mBEEF predicts that AlBP₂ (R3m, rhombohedral) (at 4 GPa) has a calculated direct band gap of 2.137 eV.
Experiment gives CaTiO3 (orthorhombic perovskite, Pnma) a smallest direct gap of 3.5 eV (Gamma-Gamma, approximate). HSE06 predicts that cubic CaTiO3 (Pm-3m) has a calculated direct band gap of 3.929 eV.
r2SCANh gives RbTl2NbSe4 (I-42m) (at 2 GPa) a calculated direct band gap of 2.586 eV.
HSE06+D3(BJ) gives S₄Se₄Sn₃Zr (P3m1, trigonal) a calculated direct band gap of 1.122 eV.
Experimentally, ZnO (F-43m) has a band gap of 3.27 eV (zinc blende). HSE06 gives zinc(II) oxide (ZnO) (F4̄3m, cubic) a calculated direct band gap of 2.378 eV.
GW (G0W0 from r2SCAN) predicts that AlCdGaSe₃Te (P1, triclinic) has a calculated direct band gap of 2.877 eV.
LDA predicts that InAl3As4 (Pm) (on the lattice of InAl3P4) has a calculated direct band gap of 1.343 eV.
r2SCANh predicts that rhombohedral KNbO3 (R3m) (+2% biaxial strain in the (0001) plane) has a calculated direct band gap of 4.644 eV.
LDA+U predicts that Rb3CuI2 (Immm) (+1.5% biaxial strain in the (001) plane, other dimensions held) has a calculated direct band gap of 2.374 eV.
HSE06 gives AuBiCsK (Ama2, orthorhombic) a calculated direct band gap of 1.421 eV.
r2SCANh gives AlIrLiTa (F4̄3m, cubic) (+1.5% biaxial strain in the (001) plane) a calculated direct band gap of 1.988 eV.
As measured, unstrained InSe (rhombohedral, R3m) has a smallest direct gap of 1.35 eV. evGW@r2SCAN gives γ-indium monoselenide (+1.12% shear strain between [1-100] and [11-20]) a calculated direct band gap of 1.533 eV.
mBJ predicts that niobium mononitride (NbN) (I4₁md, tetragonal) (+2.4% biaxial strain in the (001) plane) has a calculated direct band gap of 0.685 eV.
evGW0@r2SCAN predicts that CaO₃Sr₂ (P3̄m1, trigonal) has a calculated direct band gap of 5.814 eV.
sX-LDA gives B₃P₂Sb (P3m1, trigonal) (+1.5% biaxial strain in the (0001) plane, other dimensions held) a calculated direct band gap of 1.688 eV.
HSE06 predicts that MgPb₂S₃ (P3̄m1, trigonal) has a calculated direct band gap of 1.382 eV.
LDA gives Sc3InN4 (I4/mmm) (-2% uniaxial strain along [001]) a calculated direct band gap of 0.570 eV.
HSE12 gives Ag₃O₄Sb (P4̄3n, cubic) (-2% uniaxial strain along [110]) (remark: doubtful) a calculated direct band gap of 1.301 eV.
r2SCAN+D3(BJ) gives ScSbO4 (I41/a) a calculated direct band gap of 3.374 eV.
rMGGAC gives AgCl₆CsFrTl (F4̄3m, cubic) a calculated direct band gap of 0.603 eV.
Experiment gives unstrained AlSb (F-43m) a smallest direct gap of 2.22 eV. TASK predicts that B3 aluminum antimonide (+1% uniaxial strain along [110]) has a calculated direct band gap of 2.859 eV.
HSE06 predicts that Br₄I₂K₂Te (C2/m, monoclinic) has a calculated direct band gap of 2.689 eV.
SOGGA predicts that Mg2Zn2S3Se (P3m1) (+2% uniaxial strain along [11-20]) has a calculated direct band gap of 1.702 eV.
TASK gives Cl₂HgO₂Sr₂ (C2/m, monoclinic) (-0.5% biaxial strain in the (001) plane) a calculated direct band gap of 5.317 eV.